Simulation summary

Sr2AsCl [R-3m], +3% biaxial strain in the (0001) plane, other dimensions held
functional: SevenNet-l3i5 (machine-learned potential)
total energy per atom referenced to zero strain: 11.98 meV/atom
⟨σ_∥⟩ (tension positive): 1.894 GPa

Pd5 Zr1 [#65]
functional: MACE-MPA-0 (machine-learned potential)
frequency of the lowest Γ-point optical mode (negative values denote imaginary frequencies): 105.9 cm^-1

Bi4 Cd1 Ga4 Te1 [#160]
functional: PET-OMat-S+D3(BJ) (machine-learned potential)
mean atomic volume: 32.9 Å^3/atom

As1 Cu1 Ga2 S2 [#119]
functional: SCAN+rVV10
remark: doubtful: it includes the strain energy of another functional's geometry
ΔE_f: -0.56 eV/atom

huanzalaite (magnesium tungstate), (001) in-plane biaxial strain of -0.8%
functional: PET-OMAD-S (machine-learned potential)
mean atomic volume: 10.9 Å^3/atom
observed: unstrained MgWO4 (P2/c): volume 11.00 Å³/atom (diffraction)

3R delafossite YCuO₂
functional: r2SCAN
frequency of the lowest Γ-point optical mode (negative values denote imaginary frequencies): 126.6 cm^-1
mean high-frequency relative permittivity: 4.633
n_∞ (orientational average): 2.152
extraordinary minus ordinary refractive index: -0.157

Nb1 O6 Sb1 Sr1 [#149]
functional: HSE06+BSE
electron–hole binding energy of the lowest direct excitonic state: 0.766 eV
n at 589 nm including e–h interaction: 2.099

magnesium acetylide [#12]
functional: HSEsol
calculated band-gap energy: 3.55 eV

CuAl2-type iron digermanide, under 9 GPa
functional: PBEsol
frequency of the lowest Γ-point optical mode (negative values denote imaginary frequencies): 159.8 cm^-1

KRbMgZn2Se4 [Cm]
functional: r2SCAN
mean atomic volume: 25.9 Å^3/atom

Al1 Mg2 Na1 Te4 [#121], under 1.5 GPa
functional: PBEsol
a: 6.873 Å
unit cell dimension c: 10.67 Å
crystallographic density D_x: 4.013 g/cc
avg. NN distance r_NN: 2.681 Å
⟨d_NN⟩ (Na site, 4-fold coordination): 2.995 Å

N5 Nb4 [#87], +0.75% uniaxial strain parallel to [100]
functional: BLYP
D(E) averaged from about 0.2 eV below to about 0.2 eV above E_F: 0.232 states/eV per atom